Computed values

CoTl₅F₈ in R3̄m by DFT (r2SCAN) => total magnetic moment per atom 0.00 μB/atom
yttrium orthoaluminate in Imma, +1.5% strain along the [001] axis, no transverse cell relaxation by DFT (PBEsol) => average nearest-neighbor distance ⟨dNN⟩ 1.969 angstrom, shortest Y–X distance (X in the first shell) 2.240 angstrom, longest center-to-vertex distance in the Y coordination polyhedron 2.333 angstrom
SnRbCsFI₅ in Imm2 by DFT (PBEsol) => calculated Eg (direct) 0.496 eV
chalcopyrite copper gallium telluride in I4̄2d by DFT (PBEsol) => second-order elastic constant C33 79.75 GPa, second-order elastic constant C44 35.47 GPa, VRH Poisson's ratio 0.298, vL (polycrystal) 3.922 km/s, polycrystalline transverse sound velocity 2.103 km/s, ΘD (elastic) 233.7 K; vs observed: longitudinal speed of sound 3.985 km/s (polycrystal, ultrasonic pulse-echo), transverse speed of sound 2.12 km/s (by ultrasonic pulses), Debye temperature 183 K (chalcopyrite)